Ta3FeS6 in P6_322, No. 182, -1.5% uniaxial deformation along [0001] by DFT (PBE) => density of states within about 0.4 eV of the Fermi energy 0.364 states/eV per atom, maximum spin magnetic moment on a single atom 0.031 Bohr magnetons
Be12Pt in I4/mmm, +2.25% uniaxial strain along [001], other dimensions held by DFT (PBE) => density of states within about 0.4 eV of the Fermi energy 0.155 states/eV per atom, elastic strain energy 3.948 meV atom⁻¹, tension-positive uniaxial stress 6.403 GPa
ordered WGe0.6Si1.4 in Fmm2, No. 42 by SCAN => density of states within about 0.4 eV of the Fermi energy 0.138 states/eV per atom
HfMn6Sn6 in P6/mmm, spins ferromagnetic by DFT (PBEsol) => density of states within about 0.4 eV of the Fermi energy 0.545 states/eV per atom, spin polarization around the Fermi energy -2.31 %, maximum spin magnetic moment on a single atom 2.245 Bohr magnetons; vs expt.: HfMn6Sn6 (P6/mmm): ordered moment 2.18 μB (powder, for Mn, 2 K, neutron diffraction)
RuCoNi2Si8 in P2/m, -3% biaxial strain in the (001) plane, other dimensions held by r2SCAN meta-GGA => density of states within about 0.4 eV of the Fermi energy 0.210 states/eV per atom, elastic strain energy 34.73 meV atom⁻¹, average in-plane stress (σxx + σyy)/2 (tensile > 0) -14.95 GPa
CsOs2O6 in Fd-3m by r2SCAN meta-GGA => density of states within about 0.4 eV of the Fermi energy 0.581 states/eV per atom
Nb3VSe6 in P6_322, No. 182 by DFT (PBEsol) => density of states within about 0.4 eV of the Fermi energy 0.212 states/eV per atom, spin polarization around the Fermi energy 61.94 %, maximum spin magnetic moment on a single atom 1.745 Bohr magnetons
T2-Ta5B2Si by MS2 => density of states within about 0.4 eV of the Fermi energy 0.342 states/eV per atom
Eu4Ag3InAs4 in P-6m2, No. 187 by DFT-LDA (remark: doubtful) => density of states within about 0.4 eV of the Fermi energy 1.043 states/eV per atom, spin polarization around the Fermi energy 72.23 %
L11 PtCo in R-3m by vdW-DF-cx (remark: not the ground state) => density of states within about 0.4 eV of the Fermi energy 1.534 states/eV per atom, maximum spin magnetic moment on a single atom 1.718 Bohr magnetons; vs expt.: PtCo (CuAuI type, P4/mmm): ordered moment 1.6 μB (for Co, atomically ordered)
FeNiO2 in C2/m, No. 12 by DFT (PBE) (remark: doubtful) => density of states within about 0.4 eV of the Fermi energy 0.706 states/eV per atom
Ca3Zn4P4 in Immm, No. 71, constrained to the Ca3Zn4As4 lattice by DFT (PBEsol) => density of states within about 0.4 eV of the Fermi energy 0.195 states/eV per atom
HfWVC3 in P3m1, No. 156 by RPBE => density of states within about 0.4 eV of the Fermi energy 0.452 states/eV per atom
Ga2NP in P3m1 by r2SCAN+D3(BJ) => density of states within about 0.4 eV of the Fermi energy 0.169 states/eV per atom
Nb3WO8 in Cmmm, +1.5% biaxial strain in the (100) plane by DFT (PBEsol) => density of states within about 0.4 eV of the Fermi energy 0.482 states/eV per atom, elastic strain energy 8.982 meV atom⁻¹, average in-plane stress (σxx + σyy)/2 (tensile > 0) 8.519 GPa
NbW in R-3m, No. 166 by DFT (PBEsol) => density of states within about 0.4 eV of the Fermi energy 0.695 states/eV per atom
Sn2WMoSe8 in Imm2, No. 44, uniaxial [001] strain of +2.4%, laterally clamped by rev-vdW-DF2 => density of states within about 0.4 eV of the Fermi energy 0.304 states/eV per atom, elastic strain energy 4.183 meV atom⁻¹, tension-positive uniaxial stress 2.551 GPa
NbSiCSn in P3m1, No. 156 by rev-vdW-DF2 => density of states within about 0.4 eV of the Fermi energy 0.727 states/eV per atom
W3MoGeSi7 in Cm, No. 8, +3.6% (001) biaxial strain by r2SCAN+rVV10 => density of states within about 0.4 eV of the Fermi energy 0.131 states/eV per atom
HfTa2NbO8 in Imm2, -3% uniaxial strain along [010] by rSCAN => density of states within about 0.4 eV of the Fermi energy 0.303 states/eV per atom
TaMo3S8 in P-6m2 by optB88-vdW (remark: doubtful) => density of states within about 0.4 eV of the Fermi energy 0.175 states/eV per atom
cubic BaFeO3 in Pm-3m, spins alternating (001) planes by DFT (PBEsol) => density of states within about 0.4 eV of the Fermi energy 0.279 states/eV per atom, maximum spin magnetic moment on a single atom 2.856 Bohr magnetons, ΔE relative to the FM-initialized calculation 53.63 meV per Fe atom
VO2(B) in C2/m, +1% biaxial strain in the (100) plane by DFT (PBE) => density of states within about 0.4 eV of the Fermi energy 0.417 states/eV per atom, spin polarization around the Fermi energy 92.52 %, maximum spin magnetic moment on a single atom 0.919 Bohr magnetons, elastic strain energy 1.805 meV atom⁻¹, average in-plane stress (σxx + σyy)/2 (tensile > 0) 2.320 GPa
Ba4BiAs in Cmcm, No. 63, +2.25% (100) biaxial strain, out-of-plane dimension fixed by DFT (PBE) => density of states within about 0.4 eV of the Fermi energy 0.612 states/eV per atom, average in-plane stress (σxx + σyy)/2 (tensile > 0) 1.294 GPa